DFT results

| Crystal | Space group | Case | Theory | Remark | Result | experiment |
|---|---|---|---|---|---|---|
| cubic lead zirconate | Pm-3m, #221 | - | GLLB-SC | - | calculated bandgap energy 4.7 eV | - |
| WPbS2Se2 | P3m1, #156 | - | r²SCAN+rVV10 | - | D(E) averaged from about 0.2 eV below to about 0.2 eV above EF 0.551 states/eV per atom | - |
| K5PS4Cl2 | Amm2, #38 | in the Ag5PS4Cl2 lattice | r2SCAN meta-GGA | - | average nearest-neighbor distance 2.402 Å; average distance from the K site to the atoms in its nearest-neighbour shell 2.745 Å | - |
| CrVP2 | Imm2 | - | DFT (PBEsol) | - | volume per atom 12 Å^3/atom | - |
| InGaS3 | R-3, #148 | - | DFT (PBE) | - | cell parameter a 6.423 Å; c lattice constant 17.44 Å; density ρ 4.489 g/cm^3; average nearest-neighbor distance 2.472 Å; shortest center-to-vertex distance in the S coordination polyhedron 2.447 Å; d_max from S to its first coordination shell 2.760 Å | - |
| Sr2RuBiO6 | P4/mmm, #123 | - | DFT (PBEsol) | - | D(E) averaged from about 0.2 eV below to about 0.2 eV above EF 0.341 states/eV per atom; degree of spin polarisation around EF -56.42 %; maximum site-projected spin moment 1.410 μB | - |
| moncheite (platinum ditelluride) | - | - | r²SCAN+rVV10 | - | volume per atom 25 Å^3/atom | volume 24.43 Å³/atom (diffraction) |
| Hf2Zr2N3 | R3m | -2.25% biaxial strain in the (10-10) plane | PET-OMAD-S (machine-learned potential) | - | volume per atom 13 Å^3/atom | - |
| HgZnSSe | R3m, #160 | uniaxial ε_[0001] = -3.6%, ε⊥ = 0 | DFT-LDA | without LO-TO splitting | highest phonon wavenumber at q = 0 (without LO–TO splitting) 322 cm-1 | - |
| AgCuNiBi | F-43m, #216 | - | DFT (PBE) | - | formation energy 0.3 eV/atom | - |
| ordered TiS1.5Se0.5 | P3m1, #156 | - | DFT-LDA | without LO-TO splitting | highest phonon wavenumber at q = 0 (without LO–TO splitting) 402 cm-1 | - |
| SrAl2ZrO6 | R32, #155 | under 16 GPa pressure | LAK | - | calculated Eg (direct) 4.264 eV | - |
| Ba2ZrPbO6 | P4/mmm, #123 | ε_biax = +1% in the (110) plane, all other strains zero | DFT (PBE) | - | E(ε) − E(0) 2.725 meV/atom; average in-plane normal stress (+ tensile, − compressive) 2.929 GPa | - |
| ScTaO4 (scandium tantalate) | P-4m2, #115 | under 10 GPa pressure | LAK | doubtful | electron band mass 0.72 m₀ | - |
| CaLaScO4 | I4mm | - | DFT-LDA | - | calculated Eg (direct) 3.408 eV | - |
| Al4PN3 | P-43m, #215 | - | PET-MAD-S 1.6 (machine-learned potential) | - | formation energy -1.1 eV/atom | - |
| MgHfO3 (magnesium hafnate) | R3c, #161 | - | SevenNet-0 (machine-learned potential) | - | volume per atom 12 Å^3/atom | - |
| NaTaN2 | R-3m, #166 | ε_biax = +4.5% in the (0001) plane, all other strains zero | DFT (PBEsol) | - | average nearest-neighbor distance 2.257 Å; shortest center-to-vertex distance in the Ta coordination polyhedron 2.147 Å; d_max from Ta to its first coordination shell 2.147 Å | - |
| CuGaS2 (copper gallium sulfide) | P3m1, #156 | - | PET-OMAD-S (machine-learned potential) | - | elastic stiffness constant C44 22.75 GPa | - |
| Th3B2C3 | P2/m, #10 | - | r2SCAN meta-GGA | - | shortest center-to-vertex distance in the Th coordination polyhedron 2.513 Å; d_max from Th to its first coordination shell 3.066 Å | - |
| Ag (silver) | P6/mmm, #191 | - | EAM (force field) | - | frequency of the lowest Γ-point optical mode (negative values denote imaginary frequencies) -37.76 cm-1 | - |
| ordered Na0.5Li0.5S | P63/mmc, #194 | under uniaxial strain of +0.8% in the [1-100] direction | DFT (PBEsol) | - | mh* (harmonic average over directions) 0.691 m₀; E(ε) − E(0) 0.138 meV/atom; uniaxial stress σ (positive in tension) 0.339 GPa | - |
| InGaZnO4 (IGZO) | R3m, #160 | (0001) biaxial strain, ε = +2% | DFT (PBEsol) | - | cell parameter a 3.384 Å; c lattice constant 25.29 Å; density ρ 6.234 g/cm^3; average nearest-neighbor distance 1.990 Å; shortest center-to-vertex distance in the Zn coordination polyhedron 1.976 Å; d_max from Zn to its first coordination shell 2.017 Å | InGaZnO4 (R-3m): density 6.1 g/cm³ (single crystal, epitaxial film, X-ray reflectivity) |
| rutile-type tellurium dioxide | - | - | DFT (PBEsol) | - | volume per atom 14 Å^3/atom | volume 14.50 Å³/atom (diffraction) |
| SnGe3O8 | Immm | - | PET-OMAD-S (machine-learned potential) | - | volume per atom 10 Å^3/atom | - |
| TiSi3O8 | C2 | - | MACE-MPA-0+D3(BJ) (machine-learned potential) | - | volume per atom 16 Å^3/atom | - |
| WSTe | R3m, #160 | - | TASK | - | calculated bandgap energy 0.8 eV | - |
| ReO3-type tungsten trioxide | - | in the ReO3 lattice | DFT (PBEsol) | - | calculated bandgap energy 0.6 eV | unstrained WO3 (phase not stated): band gap 2.8 eV (indirect, approximate) |
| TiGeSi | C2/c, #15 | under uniaxial strain of +1% in the [100] direction | DFT (PBE) | - | d_max from Si to its first coordination shell 2.867 Å; mean transverse normal strain -0.152 % | - |
| MgZnSiO4 | Imma | - | DFT (PBEsol) | - | volume per atom 10 Å^3/atom | - |
| Ba2VNbO6 | P4/mmm | +1.5% uniaxial strain along [001] | DFT (PBEsol) | doubtful | maximum site-projected spin moment 1.402 μB | - |
| PbTaO3Se | Amm2 | - | DFT (PBEsol) | - | D(E) averaged from about 0.2 eV below to about 0.2 eV above EF 0.516 states/eV per atom | - |